r²SCAN+rVV10 predicts that CsFeP2S7 (C2) has an atomic volume of 24.9 Å3/atom.
r²SCAN gives Pt6FeV3 (P21/m, #11) an atomic volume of 14.4 Å3/atom.
r²SCAN+rVV10 gives CaBi3S6 (P21/m) an atomic volume of 25.1 Å3/atom.
r²SCAN predicts that Ga3CoV12 (Pmmm, #47) has an atomic volume of 13.2 Å3/atom.
r²SCAN+U predicts that manganese(II) arsenate (Mn3(AsO4)2) (P21/c, #14) has an atomic volume of 13.2 Å3/atom. Experimentally, it has a volume of 13.09 Å³/atom (296 K, diffraction).
r²SCAN predicts that Sn3Ag2Se6 (C2/m, #12) has an atomic volume of 24.4 Å3/atom.
r²SCAN gives InSc3Cu3Ba3O12 (I222, #23) an atomic volume of 13.7 Å3/atom.
r²SCAN gives In2Ni4Ca3 (C2/m, #12) an atomic volume of 20.4 Å3/atom.
r²SCAN gives GaRh3Y2Si4 (P-4m2, #115) an atomic volume of 16.7 Å3/atom.
r²SCAN gives Zr4MgSc5 (P4/mmm, #123) an atomic volume of 23.8 Å3/atom.
r²SCAN gives In3AuPt2La3 (P-62m, #189) an atomic volume of 24.5 Å3/atom.
r²SCAN predicts that Co5NaS8 (C2/m, #12) has an atomic volume of 15.8 Å3/atom.
r²SCAN gives PuCe3O8 (Cmmm, #65) an atomic volume of 13.3 Å3/atom.
r²SCAN gives ordered BaMg2.5Zn2.5 (Pmmm, #47) an atomic volume of 24.1 Å3/atom.
r²SCAN gives Au2ZrY (Amm2, #38) an atomic volume of 22.0 Å3/atom.
r²SCAN+rVV10 gives Bi5In5La2 (C2/m, #12) an atomic volume of 30.4 Å3/atom.